Computed values

| compound | symmetry | system | functional | result | observed |
|---|---|---|---|---|---|
| perite PbBiO2Cl | - | - | r²SCAN | bulk modulus 52 GPa | PbBiO2Cl (tetragonal Sillen X, I4/mmm): bulk modulus 56 GPa (powder, 300 K, high-pressure synchrotron XRD) |
| (110) ZnAl2SiN4 surface | Pmc21 | - | r²SCAN | surface energy γ 2.44 J/m^2 | - |
| (100) AgCuAl2S4 surface | I-4 | slab: large | the study of adsorption in HSE06+D4 (starting from r²SCAN's structures) | ΔE_ads(CO) at the HSE06-D4 level -0.73 eV | - |
| Ba4Fe3Ti(SO4)8 | P-1 | - | r²SCAN+U | computed energy band gap 1.45 eV | - |
| FrLuO2 | R-3m | - | r²SCAN+rVV10 | G 53 GPa; Young's modulus E 134 GPa | - |
| HfVO3 | R-3 | - | HSE | maximum on-site magnetic moment 2.23 Bohr magnetons; magnetization 0.00 T; energetic preference for ferromagnetism over the lowest-lying alternative ordering -117 meV per magnetic atom | - |
| Ho2Te5 | Cmcm | - | r²SCAN+rVV10 | theoretical density 7.90 g/cm3; E_hull (compound itself excluded from the hull) 16 meV atom⁻¹; total DOS at the Fermi energy 0.16 per eV per atom | - |
| rocksalt thorium monosulfide | - | - | r²SCAN+rVV10 | formation energy per atom -2.08 eV atom⁻¹ | formation enthalpy -418.7 kJ/mol (face-centred cubic) |